Simulation summary

AgNCO in #11 by DD-r²SCANH => calculated widest gap near the Fermi level 5.700 eV, calculated gap between filled and empty levels 5.700 eV
SiSSe in #12 by HSE06+D3(BJ) => calculated widest gap near the Fermi level 3.208 eV, calculated gap between filled and empty levels 3.208 eV
BaAgSbSe3 in P21/m, Bi substituting for Sb, 1 in 4 by LDA => calculated widest gap near the Fermi level 0.551 eV, calculated gap between filled and empty levels 0.551 eV
BaSrZnWO6 in #216 by TM => calculated widest gap near the Fermi level 3.011 eV, calculated gap between filled and empty levels 3.011 eV [observed: BaSrZnWO6 (Fm-3m): band gap = 3.5 eV (powder, 295 K, diffuse reflectance)]
MnBiVO5 (manganese bismuth vanadium oxide) in #1, Ti on the vanadium site, 1 of 4 replaced by DD-PBE0 => calculated widest gap near the Fermi level 2.508 eV, calculated gap between filled and empty levels 2.508 eV, net spin moment of the cell 1 μB, largest spin moment on one atom 4.342 μB [observed: undoped MnBiVO5 (P-1): band gap = 1.8 eV (powder, diffuse reflectance)]
cinnabar (HgS) in #154 by rVV10 => calculated widest gap near the Fermi level 1.157 eV, calculated gap between filled and empty levels 1.157 eV [observed: band gap = 2.1 eV (cinnabar (alpha), direct)]
skippenite (Bi2Se2Te) in #166 by DD-RSH-CAM => calculated widest gap near the Fermi level 1.082 eV, calculated gap between filled and empty levels 1.082 eV [observed: Bi2Se2Te (alloy, R-3m): band gap = 0.25 eV (ARPES at 10-80 K)]
Ga2SiO5 in #63 by evGW0@r²SCAN => calculated widest gap near the Fermi level 5.947 eV, calculated gap between filled and empty levels 5.947 eV
In3Ga3P4As2 in #25, neutral P on the As site (next to 4 In), supercell size: 24 atoms by r2SCAN => calculated widest gap near the Fermi level 0.978 eV, calculated gap between filled and empty levels 0.978 eV
Na-Li-Ca-Bi compound Na2Li2CaBi2 in #166, Si on the Bi site, 1 of 8 replaced by r2SCAN => calculated widest gap near the Fermi level 0.995 eV, calculated gap between filled and empty levels 0.000 eV
MgHgSi2As4 in #82 by r²SCAN+D3(BJ) => calculated widest gap near the Fermi level 1.234 eV, calculated gap between filled and empty levels 1.234 eV
PtS4F in #2 by GW (G₀W₀@r²SCAN) => calculated widest gap near the Fermi level 2.635 eV, calculated gap between filled and empty levels 2.635 eV
Cd4Sn8Zn4O15N in Cm by B3LYP (remark: doubtful: the moment doesn't fit the electron count, so bands are partly filled on this k-mesh) => calculated widest gap near the Fermi level 0.205 eV, calculated gap between filled and empty levels 0.000 eV, largest spin moment on one atom 0.108 μB
thortveitite-type In2Si2O7, Sb on the In site, 1 of 10 replaced by EV93 => calculated widest gap near the Fermi level 2.461 eV, calculated gap between filled and empty levels 2.461 eV
BaLa2ZnO5 (barium lanthanum zinc oxide) in #140, Pb on the Ba site, 1 of 4 replaced by r2SCAN => calculated widest gap near the Fermi level 3.721 eV, calculated gap between filled and empty levels 3.721 eV [observed: BaLa2ZnO5 (I4/mcm): optical gap = 4.7 eV (roughly, from a Tauc plot for an indirect gap, at an unstated temperature, by diffuse reflectance, on a powder)]
Ag3NO3Se in #161, Sb on the Se site, 1 of 4 replaced by RS-DDH => calculated widest gap near the Fermi level 1.450 eV, calculated gap between filled and empty levels 0.000 eV
Ga8Te4SeS3 in #6, Bi on the Te site (site 4 of 4), 1 of 8 replaced by HSE06+D3(BJ) (remark: doubtful) => calculated widest gap near the Fermi level 0.600 eV
N5S5Cl in #15, As on the N site (site 1 of 3), 1 of 20 replaced by HSE06+D3(BJ) => calculated widest gap near the Fermi level 2.050 eV, calculated gap between filled and empty levels 2.050 eV
Ge2N2O in #8, Ta on the Ge site, 1 of 12 replaced by DD-PBE0 => calculated widest gap near the Fermi level 3.381 eV, calculated gap between filled and empty levels 1.647 eV, net spin moment of the cell 1 μB, largest spin moment on one atom 0.368 μB
AgInGeS4 in #82, Hg on the In site, 1 of 5 replaced by HSE06 => calculated widest gap near the Fermi level 2.546 eV, calculated gap between filled and empty levels 0.000 eV
akimotoite (MgSiO3) in #148, H on the O site, 1 of 42 replaced by HSE06+SOC => calculated widest gap near the Fermi level 4.690 eV, calculated gap between filled and empty levels 2.487 eV, net spin moment of the cell 1 μB, largest spin moment on one atom 0.165 μB, largest orbital moment on one atom, in size 0.000 μB [observed: undoped MgSiO3 (enstatite, Pbca): band gap = 8.8 eV (300 K, normal-incidence specular reflectance)]
monoclinic LaVO4, In on the vanadium site, 1 of 4 replaced by HSE06 => calculated widest gap near the Fermi level 2.579 eV, calculated gap between filled and empty levels 2.579 eV, net spin moment of the cell 2 μB, largest spin moment on one atom 0.919 μB [observed: LaVO4 (P21/c): optical gap = 3.4 eV (roughly, from a Tauc plot that assumes an indirect gap, at room temperature, by diffuse reflectance, on a polycrystal)]
MnHfF6 (manganese hafnium fluoride) in #225, neutral native Hf interstitial, supercell size: 32 atoms by HSE06 (remark: doubtful) => calculated widest gap near the Fermi level 2.214 eV
InGaAlN3 (indium gallium aluminum nitride) in #9, Hg on the In site, 1 of 6 replaced by HSE06 => calculated widest gap near the Fermi level 1.551 eV, net spin moment of the cell 1 μB, largest spin moment on one atom 0.532 μB